Calculated properties

GW (G0W0@PBE) gives H2S (P42nm) a computed energy gap of 6.88 eV.
GW (G0W0@PBEsol) predicts that BVO4 (I-4, No. 82) (P = 4 GPa) has a computed energy gap of 5.15 eV.
DFT-LDA gives Ni (I4/mmm, No. 139) (remark: doubtful) a DOS near E_F (about ±0.4 eV) of 2.065 states/eV per atom.
HSE06@PBE gives Ga2AlAs3 (P3m1, No. 156) a computed energy gap of 1.73 eV.
GGA-PBEsol predicts that ZrTaNbN3 (C2/c, No. 15) (under uniaxial strain of +1% in the [001] direction) has a DOS near E_F (about ±0.4 eV) of 0.349 states/eV per atom.
PET-OMAD-S (machine-learned potential) gives YAl2 (Fd-3m) (remark: without LO-TO splitting) a top zone-centre optical mode of 384 cm⁻¹.
WC gives NaFeF3 (Cmcm, No. 63) a magnetic moment of 0.80 μB per atom.
r²SCAN gives Fe2ScIn3S8 (R-3m) a DOS near E_F (about ±0.4 eV) of 0.341 states/eV per atom, a near-E_F spin polarization of -99.90 % and a highest spin magnetic moment among all atomic sites of 3.438 μB.
PBE+D3(BJ) predicts that Bi3Te2Se (P3m1) (-0.8% biaxial strain in the (0001) plane) has a lattice constant a of 4.329 angstrom, a unit cell dimension c of 23.51 angstrom, a mass density of 8.364 g/cm^3, a mean nearest-neighbour distance of 3.032 angstrom, a shortest Te–neighbor distance in the first coordination shell of 3.052 angstrom and a longest Te–X distance (X = first-shell neighbor) of 3.464 angstrom.
PET-OMat-S (machine-learned potential) predicts that PtAg2Ir3 (P4mm, No. 99) has a lowest q = 0 optical phonon frequency ν_opt (minus sign if imaginary) of 60.08 cm⁻¹.
PET-MAD-S 1.6 (machine-learned potential) predicts that PtSb2 (P-3m1, No. 164) (remark: doubtful: it includes the strain energy of another functional's geometry) has a heat of formation of -0.32 eV atom⁻¹. Experimentally, PtSb2 (Pa-3) has a formation enthalpy of -161 kJ/mol, or -0.556 eV per atom (at 298 K, by direct synthesis calorimetry).
HSE predicts that an atomically thin sheet of ZrTiS6 (remark: doubtful) has an ionization potential (IP) of 6.38 eV.
r²SCAN predicts that TaGe (F-43m, No. 216) (P = 4 GPa) has a DOS near E_F (about ±0.2 eV) of 0.658 states/eV per atom and a mean Fermi speed of 4.510 10⁵ m/s.
AM05 gives WMoN2 (P-3m1, No. 164) (P = 8 GPa) a DOS near E_F (about ±0.2 eV) of 0.417 states/eV per atom and a mean Fermi speed of 7.734 10⁵ m/s.
GGA-PBE predicts that ZrNbZn2 (Amm2, No. 38) has a heat of formation of -0.07 eV atom⁻¹.
r²SCAN gives Ca5ZnO6 (P-6m2, No. 187) (+3% (0001) biaxial strain) a computed energy gap of 2.59 eV.
PET-OMAD-S (machine-learned potential) gives Mg2SSe (Cm) a heat of formation of -1.32 eV atom⁻¹.
GGA-PBEsol gives Ca2ScVO6 (I4/m, No. 87) a heat of formation of -3.06 eV atom⁻¹.
GGA-PBEsol predicts that an atomically thin sheet of VO2 has a near-E_F spin polarization of 99.41 %.
PBE+rVV10L predicts that an atomically thin sheet of CrSe2 has a magnetic moment of 0.71 μB per atom.
r²SCAN gives In3GaP4 (R3m, No. 160) a computed direct band gap of 0.896 eV. In experiments on In0.75Ga0.25P (P63mc), the band gap is 1.6 eV (nanostructure, 10 K, photoluminescence assigned to band-to-band emission).
GGA-PBE gives Si2GeN4 (P21/m, No. 11) (shear strain of +3.6% between the [100] and [010] directions) a reciprocal of the direction-averaged inverse hole effective mass of 1.143 mₑ, a total energy per atom referenced to zero strain of 3.716 meV per atom and a shearing stress of 2.920 GPa.
GGA-PBEsol gives TaSiC2 (P3m1) a lowest q = 0 optical phonon frequency ν_opt (minus sign if imaginary) of 62.62 cm⁻¹.
GGA-PBE gives a sheet of MoTe2 a conduction band minimum below the vacuum level of 3.90 eV.
PBE+D3(BJ) predicts that VSnS4 (P-3m1, No. 164) has a lattice constant a of 3.476 angstrom, a unit cell dimension c of 11.24 angstrom, a mass density of 4.204 g/cm^3 and a mean nearest-neighbour distance of 2.471 angstrom.
MACE-MPA-0 (machine-learned potential) predicts that TiNbSi4 (Amm2, No. 38) (-3% (001) biaxial strain) has an average volume per atom of 14.1 A^3/atom.
DFT-LDA predicts that SiSn (R3m) has an average volume per atom of 25.8 A^3/atom.
GGA-PBEsol gives SnSi3C4 (P-43m, No. 215) (-0.5% (111) biaxial strain) (remark: without LO-TO splitting) a top zone-centre optical mode of 789 cm⁻¹.
revPBE+D3(BJ) gives Al2PSb (R-3m, No. 166) (remark: doubtful) a mean Fermi speed of 10.29 10⁵ m/s.
GGA-PBE predicts that YScGaN3 (P3m1) has a CBM effective mass of 0.36 mₑ.
DFT-LDA gives L12 Cu3Al (remark: doubtful: it includes the strain energy of another functional's geometry) a heat of formation of -0.20 eV atom⁻¹. Measurements on Cu3Al (phase not stated) find a formation enthalpy of -16.8 kcal/mol, or -0.182 eV/atom (298 K).
PBE+D4 predicts that wurtzite BP has a bulk modulus of 170 GPa. In the lab, BP (zinc blende, F-43m) shows a bulk modulus of 173 GPa (elastic measurements).